Computed values

We ran PET-MAD-S 1.6 (machine-learned potential) on orthorhombic Hg₂MgSe₂Te (Immm) and found that its V/N is 24.6 Å³ per atom.

When trigonal Al₄As₃Bi (P3m1) is calculated with DFT-PBEsol, the V/N is 24.9 Å³ per atom.

We ran DFT (r2SCAN) on monoclinic SnGeSiO₆ (P2) and found that its V/N is 17.2 Å³ per atom.

When cubic SrB₆ (strontium hexaboride) (Pm3̄m) is calculated with DFT (r2SCAN), the V/N is 10.5 Å³ per atom.

We ran DFT (r2SCAN) on hcp Ru (P63/mmc) (-3.6% biaxial strain in the (11-20) plane) and found that its V/N is 13.0 Å³ per atom. When unstrained Ru (P63/mmc) is measured, the volume is 13.55 Å³/atom (diffraction).

We ran rigid-ion Morse (force field) on tetragonal strontium zirconium tin oxide (Sr₃ZrSn₂O₉) (P4/mmm) and found that its V/N is 13.8 Å³ per atom.

When hexagonal Sc-Zn-Tl compound ScZnTl (P6₃/mmc) is calculated with r²SCAN+D3(BJ)-ATM, the V/N is 19.9 Å³ per atom.

We ran optB88-vdW on θ-tantalum nitride and found that its V/N is 10.9 Å³ per atom. In experiments on it, the volume is 10.78 Å³/atom (diffraction).

We ran DFT (LDA) on monoclinic cobalt vanadium selenide (CoV₂Se₄) (C2/m) and found that its V/N is 15.9 Å³ per atom.

When orthorhombic tridymite (silica) (C222₁) (uniaxial strain ε = +1% along [010]) is calculated with PET-OMat-S (machine-learned potential), the V/N is 15.7 Å³ per atom. Experiment gives unstrained SiO2 (C2221) a volume of 15.08 Å³/atom (diffraction).

When monoclinic CaPbZrTiO₆ (Pm) is calculated with DFT-PBEsol, the V/N is 13.3 Å³ per atom.

We ran DFT-PBEsol on trigonal lutetium yttrium scandium oxide (Lu₂YSc₃O₉) (P3m1) (-3% equibiaxial strain in (0001)) and found that its V/N is 11.5 Å³ per atom.

We ran SevenNet-l3i5 (machine-learned potential) on trigonal Ag₂PbGeO₄ (P3̄m1) (at a pressure of 2 GPa) and found that its V/N is 15.2 Å³ per atom.

When cubic Mg₃As₂ (magnesium arsenide) (Pn3̄m) is calculated with DFT (r2SCAN), the V/N is 23.3 Å³ per atom. Experimentally, it has a volume of 22.70 Å³/atom (diffraction).

We ran MACE-MPA-0 (machine-learned potential) on cubic Fe-Co compound Fe₇Co (Im3̄m) (uniaxial strain ε = -1% along [110]) and found that its V/N is 11.8 Å³ per atom.

We ran Stillinger-Weber (force field) on monoclinic HgZn₇Se₄S₄ (Pm) (+2% equibiaxial strain in (001)) and found that its V/N is 22.6 Å³ per atom.

When tetragonal CaTiO3 (I4/mcm) (-1% biaxial strain in the (001) plane) is calculated with rigid-ion Morse (force field), the V/N is 11.2 Å³ per atom. Experiment gives unstrained CaTiO3 (I4/mcm) a volume of 11.76 Å³/atom (298 K, diffraction).

We ran PET-OMat-S (machine-learned potential) on trigonal Co-Cu compound Co₂Cu (P3̄m1) (+1.5% equibiaxial strain in (0001)) and found that its V/N is 11.4 Å³ per atom.

We ran DFT-PBEsol on tetragonal gold gallium telluride (AuGaTe₂) (I4/mcm) and found that its V/N is 25.2 Å³ per atom.

When rhombohedral vanadium aluminum oxide (VAlO₃) (R32) (uniaxial strain ε = +3% along [112̄0]) is calculated with DFT-PBEsol, the V/N is 9.3 Å³ per atom.

When trigonal Be-Ta-Sc-Ga compound Be₂TaScGa₂ (P3̄m1) (at a pressure of 4 GPa) is calculated with DFT-PBE, the V/N is 14.2 Å³ per atom.

We ran PET-MAD-S 1.6 (machine-learned potential) on hexagonal tantalum niobium vanadium nitride (TaNbVN₃) (P6̄) (-4.5% equibiaxial strain in (0001)) and found that its V/N is 10.0 Å³ per atom.

When MnP-type platinum silicide (-2.4% equibiaxial strain in (001)) is calculated with SevenNet-l3i5 (machine-learned potential), the V/N is 15.1 Å³ per atom. When unstrained PtSi (Pnma) is measured, the volume is 14.79 Å³/atom (diffraction).

When zinc blende cadmium selenide (F4̄3m) is calculated with MACE-MPA-0+D3(BJ) (machine-learned potential), the V/N is 28.9 Å³ per atom. Measurements on CdSe (P63mc) find a volume of 28.05 Å³/atom (diffraction).

We ran EAM (force field) on FeMo2 (P-3m1) (P-3m1 order with 50% unlike pairs) and found that its V/N is 14.4 Å³ per atom.

When rhombohedral ordered KCl₀.₅Br₀.₅ (R3̄m) is calculated with PET-OMat-S (machine-learned potential), the V/N is 35.1 Å³ per atom.

When cubic Pd (palladium) (Fm3̄m) is calculated with DFT-PBEsol, the V/N is 14.5 Å³ per atom. Experimentally, Pd (Fm-3m) has a volume of 14.71 Å³/atom (diffraction).

We ran DFT-PBEsol on willemite-II Si3N4 (I-43d) (at 6 GPa) and found that its V/N is 9.4 Å³ per atom. In experiments on Si3N4 (P63/m) at ambient pressure, the volume is 10.42 Å³/atom (diffraction).

We ran PET-OMAD-S (machine-learned potential) on trigonal ScBAl₂N₄ (P3m1) and found that its V/N is 10.3 Å³ per atom.

When rhombohedral MnGeO₃ (manganese metagermanate) (R3c) is calculated with DFT-PBEsol, the V/N is 9.9 Å³ per atom. As measured, MnGeO3 (Pbca) has a volume of 12.20 Å³/atom (diffraction).

We ran MACE-MPA-0 (machine-learned potential) on cubic BaPbZrNbO₆ (F4̄3m) and found that its V/N is 14.7 Å³ per atom.

We ran MACE-MPA-0 (machine-learned potential) on tetragonal zirconium molybdenum nitride (ZrMoN₂) (P4/mmm) and found that its V/N is 11.3 Å³ per atom.